Simulation summary

Cs2UCl6 (dicesium uranium hexachloride) (P-3m1)
functional: DFT (PBEsol)
remark: doubtful
calculated electronic band gap: 0.0 eV
expt.: optical gap = 3.17 eV (single crystal, UV absorption at 200-400 nm)

LaAgSbF (P4/nmm), -3% uniaxial strain along [001], other dimensions held
functional: hybrid DFT (HSE06)
remark: doubtful: the gap is so narrow that the bands may be crossed or inverted
calculated electronic band gap: 0.1 eV